{"compound": "zincblende MgS", "method": "PET-MAD-S 1.6 (machine-learned potential)", "mean phonon thermal conductivity κph at a temperature of 300 K [W m⁻¹ K⁻¹]": 48.95, "direction-averaged lattice contribution to the thermal conductivity at 300 K with every element isotopically pure [W m⁻¹ K⁻¹]": 52.05}
{"compound": "triclinic In2Si2S3O3", "space_group": "P1, no. 1", "system": "-2% uniaxial strain along [001]", "method": "PBEsol", "cell volume per atom [Å³/atom]": 16.9}
{"compound": "rock-salt SrS", "space_group": "Fm-3m, no. 225", "system": "-0.8% uniaxial strain along [111]", "experiment": "unstrained SrS (Fm-3m): volume = 27.14 Å³/atom (diffraction)", "method": "r2SCAN", "cell volume per atom [Å³/atom]": 27.5}
{"compound": "NbRuGe", "space_group": "P-6m2", "method": "PBEsol", "C13 [GPa]": 100.2, "C33 [GPa]": 392.4, "C44 [GPa]": 69.86, "orientationally averaged unscreened plasma frequency [eV]": 5.522, "ħω_p,ab [eV]": 4.797, "ωp ∥ c [eV]": 6.742}
{"compound": "CuPtAl2", "space_group": "Pmmm", "method": "r2SCAN", "density of states within about 0.2 eV of the Fermi energy [states/eV per atom]": 0.253, "avg. Fermi velocity vF [10⁵ m/s]": 8.717, "orientationally averaged unscreened plasma frequency [eV]": 6.567, "product of resistivity and electron mean free path, averaged over directions [10⁻¹⁶ Ω m²]": 10.93}
{"compound": "cubic ordered InAs0.25P0.75", "space_group": "Pm-3m, no. 221", "system": "+2% uniaxial strain along [110]", "method": "HSE06", "calculated band gap Eg [eV]": 0.00}
{"compound": "cubic ordered RbCl0.25Br0.75", "space_group": "Pm-3m, no. 221", "method": "PBEsol", "heat of formation [eV/atom]": -1.89}
{"compound": "tetragonal Mg2ScIn", "space_group": "P4/mmm, no. 123", "method": "PBEsol", "cell volume per atom [Å³/atom]": 21.5}
{"compound": "monoclinic AlGaPBi", "space_group": "Cc, no. 9", "method": "PBEsol", "lowest q = 0 optical phonon frequency ν_opt (minus sign if imaginary) [cm⁻¹]": 50.87}
{"compound": "Nb2Ti2CN", "space_group": "Pm", "method": "r2SCAN", "cell volume per atom [Å³/atom]": 13.2}
{"compound": "Zn2SbN3", "space_group": "Cmc21", "system": "on the lattice of Zn2PN3", "method": "r2SCAN", "remark": "without LO-TO splitting", "highest optical phonon frequency at Γ [cm⁻¹]": 879}
{"compound": "KSeO2H", "space_group": "P21/m", "method": "PBEsol", "elastic Debye temperature θD [K]": 242.5}
{"compound": "tetragonal Ti2VPd", "space_group": "P42/mmc, no. 131", "method": "HSE06", "cell volume per atom [Å³/atom]": 15.0}
{"compound": "orthorhombic MnNi", "space_group": "Pmmn, no. 59", "experiment": "MnNi (P4/mmm): volume = 11.89 Å³/atom (diffraction)", "method": "PBEsol", "cell volume per atom [Å³/atom]": 10.3}
{"compound": "tetragonal Nb5Ru", "space_group": "P4/mmm, no. 123", "system": "-0.8% uniaxial strain along [100]", "method": "PBEsol", "remark": "without LO-TO splitting", "highest optical phonon frequency at Γ [cm⁻¹]": 252}
{"compound": "orthorhombic Cr3VCN", "space_group": "Imm2, no. 44", "method": "PBEsol", "elastic Debye temperature θD [K]": 703.9}
{"compound": "trigonal NaInRuH6", "space_group": "P312, no. 149", "method": "HSE06", "remark": "without LO-TO splitting", "highest optical phonon frequency at Γ [cm⁻¹]": 1957}
{"compound": "cubic TiRh2Al", "space_group": "Fm-3m, no. 225", "method": "r2SCAN", "cell volume per atom [Å³/atom]": 14.0}
{"compound": "orthorhombic Cr2Ir", "space_group": "Cmcm, no. 63", "system": "+3.38% shear strain between [100] and [010]", "method": "PBEsol", "density of states within about 0.2 eV of the Fermi energy [states/eV per atom]": 1.189, "ΔE vs. the undeformed cell [meV per atom]": 6.738, "shearing stress (τ) [GPa]": 5.248}
{"compound": "monoclinic PdCl3F", "space_group": "Cm, no. 8", "method": "PBEsol", "calculated band gap Eg [eV]": 0.00}
{"compound": "Ta2O5", "space_group": "C2/m", "system": "-1% biaxial strain in the (100) plane", "method": "r2SCAN", "remark": "without LO-TO splitting", "highest optical phonon frequency at Γ [cm⁻¹]": 1017}
{"compound": "cubic MnPdNi4", "space_group": "F-43m, no. 216", "method": "HSE06", "calculated band gap Eg [eV]": 0.00}
{"compound": "B20 CoSi", "space_group": "P213", "system": "+1.5% uniaxial strain along [111]", "method": "r2SCAN", "cell volume per atom [Å³/atom]": 10.6}
{"compound": "monoclinic GaScGe2O7", "space_group": "C2, no. 5", "method": "HSE06+BSE", "refractive index at λ = 589 nm from the Bethe–Salpeter equation": 2.022}
{"compound": "orthorhombic AuS2Cl", "space_group": "C2221, no. 20", "method": "vdW-DF3-opt2", "heat of formation [eV/atom]": -0.25}
{"compound": "trigonal Pb4Cd2Se5Te", "space_group": "P-3m1, no. 164", "system": "+0.75% biaxial strain in the (0001) plane", "method": "r2SCAN+SOC", "ΔE vs. the undeformed cell [meV per atom]": 0.782, "mean in-plane stress σ∥ (positive = tensile) [GPa]": 0.592}
{"compound": "hexagonal Cu5Si", "space_group": "P-62m, no. 189", "system": "-2% uniaxial strain along [11-20]", "method": "r2SCAN", "cell volume per atom [Å³/atom]": 11.5}
{"compound": "monoclinic Ag2Te2S", "space_group": "C2/m, no. 12", "method": "HSE06", "cell volume per atom [Å³/atom]": 27.6}
{"compound": "monoclinic TlInSe2O6F2", "space_group": "Pm, no. 6", "method": "LDA", "effective mass of electrons [mₑ]": 0.70}
{"compound": "orthorhombic ordered Ba0.75Ca0.25S", "space_group": "Cmmm, no. 65", "method": "MS0", "harmonic mean of the directional hole effective masses [mₑ]": 0.629}
{"compound": "tetragonal NbRuCo2", "space_group": "P4/mmm, no. 123", "system": "+3% shear strain between [001] and [110]", "method": "PET-MAD-S 1.6 (machine-learned potential)", "lowest q = 0 optical phonon frequency ν_opt (minus sign if imaginary) [cm⁻¹]": 145.0}
{"compound": "TlSrSCl", "space_group": "R3m", "method": "RS-DDH", "calculated minimum direct band gap [eV]": 3.998}